First-principles data

r2SCAN gives CaN₂Ti (P4/nmm) a hydrostatic pressure coefficient of the energy gap of -6.8 meV/GPa, a calculated dE_g/d ln V of 0.96 eV, a calculated a_V (lowest direct gap) of 0.96 eV and a bulk modulus −V(∂P/∂V) of 142 GPa.

r2SCAN+U predicts that Cr₃O₂₄P₆V (P1) has a hydrostatic pressure coefficient of the energy gap of 24.8 meV/GPa, a calculated dE_g/d ln V of -1.54 eV, a calculated a_V (lowest direct gap) of -1.52 eV, a normalized volume derivative of the magnetic moment, (V/M)(dM/dV) of 0.91 and a bulk modulus −V(∂P/∂V) of 62.4 GPa.

r2SCAN+rVV10 predicts that C₇H₅Cl₂NO (Cc) has a hydrostatic pressure coefficient of the energy gap of -2.3 meV/GPa, a calculated dE_g/d ln V of 0.03 eV, a calculated a_V (lowest direct gap) of 0.50 eV and a bulk modulus −V(∂P/∂V) of 11.5 GPa.

r2SCAN+U predicts that BiNiO3 (P-1) has a hydrostatic pressure coefficient of the energy gap of -28.1 meV/GPa, a calculated dE_g/d ln V of 3.36 eV, a calculated a_V (lowest direct gap) of 2.51 eV, a normalized volume derivative of the magnetic moment, (V/M)(dM/dV) of 0.10 and a bulk modulus −V(∂P/∂V) of 120 GPa.

r2SCAN predicts that GaK₂NaO₃ (Cmme) has a hydrostatic pressure coefficient of the energy gap of 86.4 meV/GPa, a calculated dE_g/d ln V of -5.38 eV, a calculated a_V (lowest direct gap) of -5.20 eV and a bulk modulus −V(∂P/∂V) of 62.2 GPa.

r2SCAN+U predicts that MnO₄Sn (I4₁md) has a hydrostatic pressure coefficient of the energy gap of 33.5 meV/GPa, a calculated dE_g/d ln V of -7.21 eV, a calculated a_V (lowest direct gap) of -6.63 eV, a normalized volume derivative of the magnetic moment, (V/M)(dM/dV) of 0.62 and a bulk modulus −V(∂P/∂V) of 215 GPa.

r2SCAN predicts that F₈Sc₂Sr (C2/m) has a hydrostatic pressure coefficient of the energy gap of 22.9 meV/GPa, a calculated dE_g/d ln V of -2.51 eV, a calculated a_V (lowest direct gap) of -2.53 eV and a bulk modulus −V(∂P/∂V) of 110 GPa.

r2SCAN predicts that potassium nonahydridorhenate(VII) (P6̄2m) has a hydrostatic pressure coefficient of the energy gap of -67.3 meV/GPa, a calculated dE_g/d ln V of 1.31 eV, a calculated a_V (lowest direct gap) of 0.19 eV and a bulk modulus −V(∂P/∂V) of 19.5 GPa.

r2SCAN+rVV10 gives 6H-cadmium(II) iodide (P3̄m1) a hydrostatic pressure coefficient of the energy gap of -82.6 meV/GPa, a calculated dE_g/d ln V of 1.43 eV, a calculated a_V (lowest direct gap) of 1.46 eV and a bulk modulus −V(∂P/∂V) of 17.3 GPa. In experiments on CdI2 (CdI2 type, P-3m1), the bulk modulus is 18.04 GPa (298 K, isothermal, Hill average of single-crystal elastic constants, Brillouin scattering).

r2SCAN+U gives Cu₂FeIrO₄ (P3̄m1) a hydrostatic pressure coefficient of the energy gap of 0.1 meV/GPa, a calculated dE_g/d ln V of -0.02 eV, a calculated a_V (lowest direct gap) of -0.78 eV, a normalized volume derivative of the magnetic moment, (V/M)(dM/dV) of 0.08 and a bulk modulus −V(∂P/∂V) of 163 GPa.

r2SCAN+U predicts that Cu₂NiO₄ (I4₁/a) has a hydrostatic pressure coefficient of the energy gap of -7.4 meV/GPa, a calculated dE_g/d ln V of 1.09 eV, a calculated a_V (lowest direct gap) of -0.75 eV, a normalized volume derivative of the magnetic moment, (V/M)(dM/dV) of 0.01 and a bulk modulus −V(∂P/∂V) of 148 GPa.

r2SCAN gives TlC3H2Se (P-1) a hydrostatic pressure coefficient of the energy gap of -106 meV/GPa, a calculated dE_g/d ln V of 1.66 eV, a calculated a_V (lowest direct gap) of 1.13 eV and a bulk modulus −V(∂P/∂V) of 15.6 GPa.

r2SCAN gives O₆RhSc₃ (R3̄) a hydrostatic pressure coefficient of the energy gap of 10.4 meV/GPa, a calculated dE_g/d ln V of -2.01 eV, a calculated a_V (lowest direct gap) of -2.01 eV and a bulk modulus −V(∂P/∂V) of 194 GPa.

r2SCAN+rVV10 gives TlTmTe2 (R-3m) (remark: 4f levels left out) a hydrostatic pressure coefficient of the energy gap of -140 meV/GPa, a calculated dE_g/d ln V of 5.25 eV, a calculated a_V (lowest direct gap) of 3.90 eV and a bulk modulus −V(∂P/∂V) of 37.5 GPa.

r2SCAN+U gives BiMn₂O₅ (Pbam) a hydrostatic pressure coefficient of the energy gap of -2.8 meV/GPa, a calculated dE_g/d ln V of 0.38 eV, a calculated a_V (lowest direct gap) of 0.43 eV, a normalized volume derivative of the magnetic moment, (V/M)(dM/dV) of 0.28 and a bulk modulus −V(∂P/∂V) of 137 GPa. Experimentally, it has a bulk modulus of 138 GPa (synchrotron powder XRD in diamond anvil cell).

r2SCAN+rVV10 gives GeInSe (R3̄m) a hydrostatic pressure coefficient of the energy gap of 18.1 meV/GPa, a calculated dE_g/d ln V of -0.59 eV, a calculated a_V (lowest direct gap) of -0.59 eV and a bulk modulus −V(∂P/∂V) of 32.6 GPa.

r2SCAN+rVV10 gives Ba₅Sb₃ (P6₃/mcm) a hydrostatic pressure coefficient of the energy gap of 51.7 meV/GPa, a calculated dE_g/d ln V of -1.39 eV, a calculated a_V (lowest direct gap) of 0.14 eV, a normalized volume derivative of the magnetic moment, (V/M)(dM/dV) of 0.04 and a bulk modulus −V(∂P/∂V) of 26.8 GPa.

r2SCAN gives O₈TiZn₄Zr (C2/m) a hydrostatic pressure coefficient of the energy gap of 1.3 meV/GPa, a calculated dE_g/d ln V of -0.21 eV, a calculated a_V (lowest direct gap) of 0.66 eV and a bulk modulus −V(∂P/∂V) of 166 GPa.

r2SCAN gives SnP3O9 (P-6c2) a hydrostatic pressure coefficient of the energy gap of -36.7 meV/GPa, a calculated dE_g/d ln V of 0.90 eV, a calculated a_V (lowest direct gap) of 0.93 eV, a normalized volume derivative of the magnetic moment, (V/M)(dM/dV) of 1.37 and a bulk modulus −V(∂P/∂V) of 24.6 GPa.

r2SCAN+U+rVV10 gives H₇N₂O₅PV (P2₁) a hydrostatic pressure coefficient of the energy gap of 16.3 meV/GPa, a calculated dE_g/d ln V of -0.74 eV, a calculated a_V (lowest direct gap) of -0.60 eV, a normalized volume derivative of the magnetic moment, (V/M)(dM/dV) of 0.05 and a bulk modulus −V(∂P/∂V) of 45.7 GPa.

r2SCAN+U predicts that AsNi₂O₆Sc (R3) has a hydrostatic pressure coefficient of the energy gap of 12.1 meV/GPa, a calculated dE_g/d ln V of -2.45 eV, a calculated a_V (lowest direct gap) of -2.62 eV, a normalized volume derivative of the magnetic moment, (V/M)(dM/dV) of 0.07 and a bulk modulus −V(∂P/∂V) of 204 GPa.

r2SCAN gives RbOH·H₂O (Cmc2₁) a hydrostatic pressure coefficient of the energy gap of 213 meV/GPa, a calculated dE_g/d ln V of -5.13 eV, a calculated a_V (lowest direct gap) of -4.74 eV and a bulk modulus −V(∂P/∂V) of 24.1 GPa.

r2SCAN gives Cu₆NbS₈Ta (P4̄m2) a hydrostatic pressure coefficient of the energy gap of -1.3 meV/GPa, a calculated dE_g/d ln V of 0.05 eV and a bulk modulus −V(∂P/∂V) of 42.8 GPa.

r2SCAN predicts that tetragonal yttrium oxide fluoride has a hydrostatic pressure coefficient of the energy gap of -8.1 meV/GPa, a calculated dE_g/d ln V of 0.74 eV, a calculated a_V (lowest direct gap) of 0.66 eV and a bulk modulus −V(∂P/∂V) of 91.7 GPa.